Task: estimate the MACE-MPA-0 (machine-learned potential) result for In2Ni3PdZr2 (P-4m2).
Answer: atomic volume 16.6 Å³/atom

Task: estimate the PBEsol result for Au3NbTe4 (P-43m).
Answer: atomic volume 29.7 Å³/atom

Task: estimate the r2SCAN result for CsF6GaSn (P1) (-3.6% uniaxial strain along [001]) (remark: doubtful).
Answer: atomic volume 17.8 Å³/atom

Q: What does r2SCAN+D3(BJ)-ATM give for OSSb2Se (C2/m)?
A: The atomic volume is 23.0 Å³/atom.

Q: What does PET-MAD-S 1.6 (machine-learned potential) give for GaPtSrZn2 (Imm2)?
A: The atomic volume is 20.2 Å³/atom.

In the lab, unstrained CNb (Fm-3m) shows a volume of 11.16 Å³/atom (diffraction).
Q: What does r2SCAN give for rock salt CNb (Fm-3m) (+1% biaxial strain in the (110) plane)?
A: The atomic volume is 11.4 Å³/atom.

Q: What does optB86b-vdW give for CaAg2SiSe2S2 (C2)?
A: The atomic volume is 22.4 Å³/atom.

Task: estimate the r2SCAN result for AuHf4Zn (Cmmm).
Answer: atomic volume 20.0 Å³/atom

Q: What does r2SCAN give for MoTi (Imma)?
A: The atomic volume is 16.0 Å³/atom.

Q: What does LDA give for chalcopyrite As2CdSi?
A: The atomic volume is 23.0 Å³/atom.

In experiments on unstrained O2Pb (P42/mnm), the volume is 13.88 Å³/atom (diffraction).
Q: What does HSE06 give for O2Pb (C2/m) (+2% uniaxial strain along [010])?
A: The atomic volume is 14.7 Å³/atom.

Task: estimate the optB86b-vdW result for AsB2P (P-4m2) (-1.5% biaxial strain in the (100) plane).
Answer: atomic volume 12.4 Å³/atom

Q: What does LDA give for BaBi2O6Zr (R-3)?
A: The atomic volume is 16.6 Å³/atom.

Q: What does HISS+SOC give for Au4PdSr (P-6m2)?
A: The atomic volume is 20.6 Å³/atom.

Q: What does vdW-DF-cx give for HfZrCO (R3m)?
A: The atomic volume is 12.4 Å³/atom.

Experiment gives unstrained Ga2O3 (C2/m) a volume of 10.44 Å³/atom (273 K, diffraction).
Q: What does PBEsol give for monoclinic Ga2O3 (-2% biaxial strain in the (001) plane)?
A: The atomic volume is 10.3 Å³/atom.

Task: estimate the PBEsol result for CuH2K (C2/m) (+1% uniaxial strain along [001]).
Answer: atomic volume 15.6 Å³/atom

Q: What does HSE03 give for BaSn16Sr7 (Pm)?
A: The atomic volume is 33.8 Å³/atom.

In the lab, unstrained PdTi2 (I4/mmm) shows a volume of 16.00 Å³/atom (diffraction).
Q: What does PET-MAD-S 1.6 (machine-learned potential) give for MoSi2-type PdTi2 (+0.75% biaxial strain in the (110) plane)?
A: The atomic volume is 16.1 Å³/atom.

Task: estimate the LDA result for LaNiSb (F-43m).
Answer: atomic volume 22.5 Å³/atom

Q: What does PBEsol+D3(BJ) give for MgZn4S3Se2 (R3m) (+2.4% uniaxial strain along [1-100])?
A: The atomic volume is 21.3 Å³/atom.

When unstrained GeS2 (I-42d) is measured, the volume is 22.88 Å³/atom (diffraction).
Task: estimate the r2SCAN result for GeS2 (I-42d) (+2.4% biaxial strain in the (110) plane).
Answer: atomic volume 24.8 Å³/atom

Task: estimate the optB88-vdW result for MgPt2In (I4/mmm) (-3% biaxial strain in the (001) plane).
Answer: atomic volume 16.6 Å³/atom

Q: What does Stillinger-Weber (force field) give for Se2TeZn3 (I-4m2)?
A: The atomic volume is 24.7 Å³/atom.